Simulation summary

Crystal; Symmetry; System; Theory; net magnetization [μ_B/atom]; expt.
BaFeNiP2; F222; -; MGGAC; 0.00; -
S5SeSn2V; P3m1; -; r2SCAN+rVV10; 0.11; -
Fe2AlB2; Cmmm; -; LDA (VWN); 0.39; saturation moment per atom = 0.5 μB (orthorhombic AlFe2B2 type, powder, SQUID magnetometry)
hexagonal diplutonium trioxide; -; -; r2SCAN+SOC; 1.94; -
dimanganese trisulfide (Mn2S3); R-3c; -; MGGAC; 0.00; -
Ag3Cr; I4/mmm; -; DFT (r2SCAN); 0.00; -
CdCr2GeO6; R3; -; PBEsol+SOC; 0.60; -
CrN5Zr4; R-3m; -; DFT (r2SCAN); 0.23; -
CuO3Pr; R-3c; +3.38% [11-20]/[0001] shear strain; SOGGA; 0.30; -
RuFe2AlC; P4/mmm; spins up-up-down; N12; 0.05; -
AsC2Mn4Sn; P-6m2; fixed Mn4GeC2As cell; DFT-PBEsol; 0.78; -
SnVF5; Immm; spins ferromagnetic; DFT-PBEsol; 0.29; -